DFT results

[r2SCAN+rVV10] PbFCl-type CaFCl, pressure: 10 GPa: volume = 15 Å³ per atom [experimental value: CaFCl (P4/nmm) at ambient pressure: volume = 17.23 Å³/atom (diffraction)]